{"compound": "LiAg₃O₂", "space_group": "Ibam, no. 72", "system": "Li_Ag× center (8-fold site), 24-atom cell", "method": "PBEsol+D3", "computed widest gap near the Fermi level [eV]": 0.744, "computed gap between filled and empty levels [eV]": 0.744}
{"compound": "HfWO₅", "space_group": "Pmc2₁, no. 26", "method": "HSE06@PBE", "computed widest gap near the Fermi level [eV]": 4.043, "computed gap between filled and empty levels [eV]": 4.043}
{"compound": "ordered Mg₀.₂₅Zn₀.₇₅S", "space_group": "P3m1, no. 156", "lab value": "Mg0.25Zn0.75S (alloy, P63mc): band gap 3.95 eV (film, 300 K, optical transmission)", "method": "WC", "computed widest gap near the Fermi level [eV]": 2.013, "computed gap between filled and empty levels [eV]": 2.013}
{"compound": "α-cristobalite SiO2", "space_group": "P41212", "system": "neutral O vacancy, 24-atom cell", "lab value": "undoped SiO2 (phase not stated): band gap 9.0 eV (indirect)", "method": "PBE0@PBE", "computed widest gap near the Fermi level [eV]": 7.776, "computed gap between filled and empty levels [eV]": 7.776}
{"compound": "Al2PSb", "space_group": "P3m1", "method": "mBJ", "computed widest gap near the Fermi level [eV]": 0.897, "computed gap between filled and empty levels [eV]": 0.897}
{"compound": "rhombohedral BiAlO₃", "system": "Sn_Al center, 12.5% Sn", "method": "DFT-PBEsol", "computed widest gap near the Fermi level [eV]": 2.572, "computed gap between filled and empty levels [eV]": 0.000}
{"compound": "ordered Sn₀.₇₅Ge₀.₂₅O₂", "space_group": "Cmmm, no. 65", "system": "V_Sn× center (site 1 of 2), 48-atom cell", "method": "HSEsol", "computed widest gap near the Fermi level [eV]": 1.645, "computed gap between filled and empty levels [eV]": 0.000, "net spin moment of the cell [μB]": 4, "largest spin moment on one atom [μB]": 0.554}
{"compound": "Al₄C₃", "space_group": "C2/m, no. 12", "system": "under +1.2% of biaxial strain in the (11-20) plane", "lab value": "unstrained Al4C3 (R-3m): band gap 2.3 eV (single crystal, optical absorption)", "method": "HSEsol", "computed widest gap near the Fermi level [eV]": 2.005, "computed gap between filled and empty levels [eV]": 2.005}
{"compound": "BN", "space_group": "Cmc2₁, no. 36", "system": "Si_N center, under +1.6% of biaxial strain in the (11-20) plane, 1 in 16", "lab value": "undoped BN (hexagonal, P63/mmc): band gap 6.4 eV (approximate)", "method": "TPSS", "computed widest gap near the Fermi level [eV]": 2.768, "computed gap between filled and empty levels [eV]": 0.214}
{"compound": "cubic AlP", "lab value": "band gap 2.42 eV (zincblende, 300 K, indirect)", "method": "hybrid DFT (HSE06)", "computed widest gap near the Fermi level [eV]": 2.303, "computed gap between filled and empty levels [eV]": 2.303}
{"compound": "GeBi₂Te₄", "system": "Cd_Bi center in a sheet, under +1% of biaxial strain in its plane, 1 in 8", "method": "DFT-PBE", "computed widest gap near the Fermi level [eV]": 0.661, "computed gap between filled and empty levels [eV]": 0.000}
{"compound": "PbS", "space_group": "I4/mmm, no. 139", "system": "V_Pb× center, under +2.25% of biaxial strain in the (001) plane, 32-atom cell", "lab value": "undoped PbS (rock salt): band gap 0.4 eV (end member of PbS-SrS alloy series)", "method": "optB86b-vdW", "computed widest gap near the Fermi level [eV]": 0.550, "computed gap between filled and empty levels [eV]": 0.000}
{"compound": "Ga2SeS", "space_group": "P3m1", "system": "Te substituting for S (site 1 of 2), 1 in 8", "method": "DFT (LDA)", "computed widest gap near the Fermi level [eV]": 0.814, "computed gap between filled and empty levels [eV]": 0.814}
{"compound": "CdZnO2", "space_group": "P3m1", "system": "neutral Cd vacancy, 36-atom cell", "method": "DFT-PBE", "remark": "doubtful: the moment doesn't fit the electron count, so bands are partly filled on this k-mesh", "computed widest gap near the Fermi level [eV]": 0.218, "computed gap between filled and empty levels [eV]": 0.000}
{"compound": "ordered Sn₀.₅Si₀.₅O₂", "space_group": "Cmmm, no. 65", "method": "B3LYP", "computed widest gap near the Fermi level [eV]": 4.317, "computed gap between filled and empty levels [eV]": 4.317}
{"compound": "WMoSTe3", "space_group": "P3m1", "system": "Sb substituting for Te (site 1 of 3), 8.33% Sb", "method": "hybrid DFT (HSE06)", "computed widest gap near the Fermi level [eV]": 0.695, "computed gap between filled and empty levels [eV]": 0.000}
{"compound": "ordered HgS₀.₅Se₀.₅", "space_group": "P4̄m2, no. 115", "system": "V_S× center, 32-atom cell", "method": "DFT-PBEsol", "computed widest gap near the Fermi level [eV]": 0.320, "computed gap between filled and empty levels [eV]": 0.320}
{"compound": "rhombohedral GeTe", "system": "Sb_Ge center, 6.25% Sb", "lab value": "undoped GeTe (R3m): optical gap 0.8 eV (crystalline, approximate absorption edge, probably Burstein-shifted above the true gap)", "method": "DFT-PBE", "computed widest gap near the Fermi level [eV]": 0.323, "computed gap between filled and empty levels [eV]": 0.000}
{"compound": "Li₂NbBiO₆", "space_group": "R3, no. 146", "system": "Li_Nb× center, 40-atom cell", "method": "vdW-DF", "computed widest gap near the Fermi level [eV]": 0.882, "computed gap between filled and empty levels [eV]": 0.000}
{"compound": "ordered Cd₀.₅Zn₀.₅Te", "space_group": "P1, no. 1", "system": "Al_Zn center (site 2 of 2), 1 in 8", "method": "r2SCAN+rVV10", "computed widest gap near the Fermi level [eV]": 1.246, "computed gap between filled and empty levels [eV]": 0.000}
{"compound": "Ba₃HfSn₂O₉", "space_group": "P4/mmm, no. 123", "system": "Hᵢ× center, 30-atom cell", "method": "DFT-PBEsol", "computed widest gap near the Fermi level [eV]": 1.770, "computed gap between filled and empty levels [eV]": 0.000}
{"compound": "Mg₃SeTe₂", "space_group": "I4̄m2, no. 119", "method": "LAK", "computed widest gap near the Fermi level [eV]": 3.083, "computed gap between filled and empty levels [eV]": 3.083}
{"compound": "SnBiSbTe₄", "space_group": "R3m, no. 160", "system": "Zn_Bi center, 1 in 4", "method": "DFT (LDA)", "computed widest gap near the Fermi level [eV]": 0.409, "computed gap between filled and empty levels [eV]": 0.000}
{"compound": "H4PF", "space_group": "P63mc", "system": "Se substituting for F, 1 in 6", "method": "PBEsol0", "computed widest gap near the Fermi level [eV]": 4.553, "computed gap between filled and empty levels [eV]": 0.000, "net spin moment of the cell [μB]": 1, "largest spin moment on one atom [μB]": 0.552}
{"compound": "MgHg₂Zn₃S₆", "space_group": "Cm, no. 8", "system": "V_S× center (site 5 of 6), 24-atom cell", "method": "DFT-PBE", "computed widest gap near the Fermi level [eV]": 1.238, "computed gap between filled and empty levels [eV]": 1.238}
{"compound": "ordered W₀.₅Mo₀.₅S₂", "space_group": "P6̄m2, no. 187", "lab value": "W0.5Mo0.5S2 (alloy, P63/mmc): band gap 1.4 eV (photoluminescence at ambient conditions)", "method": "DFT-PBEsol", "computed widest gap near the Fermi level [eV]": 0.757, "computed gap between filled and empty levels [eV]": 0.757}
{"compound": "diamond cubic Si", "space_group": "Fd-3m", "system": "neutral Li interstitial, 32-atom cell", "lab value": "undoped Si (crystalline, Fd-3m): band gap 1.1 eV", "method": "WC", "computed widest gap near the Fermi level [eV]": 0.454, "computed gap between filled and empty levels [eV]": 0.000}
{"compound": "K₂Se₃", "space_group": "Cc, no. 9", "system": "Sb_Se center (5-fold site), 1 in 18", "method": "PBE0@PBE", "computed widest gap near the Fermi level [eV]": 1.363, "computed gap between filled and empty levels [eV]": 1.363, "net spin moment of the cell [μB]": 1, "largest spin moment on one atom [μB]": 0.182}
{"compound": "W2MoS6", "system": "Bi substituting for W (site 1 of 2) in a sheet, 16.7% Bi", "method": "DFT (r2SCAN)", "remark": "doubtful", "computed widest gap near the Fermi level [eV]": 0.253}
{"compound": "InGaP2", "space_group": "R3m", "lab value": "InGaP2 (phase not stated): band gap 1.83 eV (p-type)", "method": "HSEsol", "computed widest gap near the Fermi level [eV]": 1.619, "computed gap between filled and empty levels [eV]": 1.619}
{"compound": "Si2N2O", "space_group": "Cmc21", "method": "MS2", "computed widest gap near the Fermi level [eV]": 5.470, "computed gap between filled and empty levels [eV]": 5.470}
{"compound": "omeiite (OsAs2)", "space_group": "Pnnm", "system": "neutral As vacancy, 24-atom cell", "lab value": "undoped OsAs2 (Pnnm): optical gap 0.9 eV (300 K, direct)", "method": "DFT (r2SCAN)", "computed widest gap near the Fermi level [eV]": 0.519, "computed gap between filled and empty levels [eV]": 0.000}